Simulation summary

compound	symmetry	case	theory	result	lab value
dhcp cobalt(0001)	-	14.1 Å thin film	PBEsol	net spin moment 1.6 μB per atom	-
GeSb₂Te₄ (GST124)	No. 166	-	PBEsol	cell parameter a 4.246 angstrom; lattice parameter c 38.78 angstrom; theoretical density 6.800 g cm⁻³; mean nearest-neighbour (NN) spacing 2.980 angstrom; shortest nearest-neighbor distance 2.932 angstrom	a = 4.25, c = 41 Å (selected-area electron diffraction), density = 6.467 g/cm³ (stable, layered, calculated from lattice parameters)
GeIrPtSi(0 1 0)	No. 11	7.3 Å thin film	PBE	surface formation energy 1.6 J/m^2	-
HfO₄Sn(0 1 0)	No. 30	9.8 Å thin film	SevenNet-l3i5 (machine-learned potential)	surface formation energy 1.7 J/m^2	-